## Pt₅Sn₂ (space group P4/mmm)
mBEEF results
volume: 17.0 Å³/atom

## LaCaPS (space group R3̄m)
DFT-r2SCAN results
volume: 27.3 Å³/atom

## Mo₄AgGeC₂ (space group P6̄m2)
HSE12s results
volume: 13.4 Å³/atom

## ordered Ga₀.₅Al₀.₅P (space group Pmm2)
DFT-PBEsol results
volume: 20.3 Å³/atom

## CaPd₆Bi (space group Cmmm), P4/mmm ordering
DFT-r2SCAN results
volume: 17.1 Å³/atom

## In₂AsBi (space group I4̄2d)
DFT-PBEsol results
volume: 32.4 Å³/atom

## Rb₃SbTe₄ (space group I4̄3m)
BEEF-vdW results
volume: 45.7 Å³/atom

## Cd₂BiSbO₆ (space group R3̄)
DFT-r2SCAN results
volume: 14.3 Å³/atom

## MgMnRh₂ (space group Fm3̄m)
BLYP results
remark: not the ground state
volume: 15.2 Å³/atom

## C10H4F2O2S (space group Pnma), at 6 GPa
r²SCAN+rVV10 results
volume: 8.9 Å³/atom
lab value: C10H4F2O2S (Pnma) at ambient pressure: volume 11.22 Å³/atom (120 K, diffraction)

## Li₂MgSiS₄ (space group I4̄), biaxial ε∥ = -1%, (001) plane
PET-MAD-S 1.6 (machine-learned potential) results
volume: 20.1 Å³/atom

## Mn₆Si (space group R3̄m)
SevenNet-l3i5 (machine-learned potential) results
volume: 11.1 Å³/atom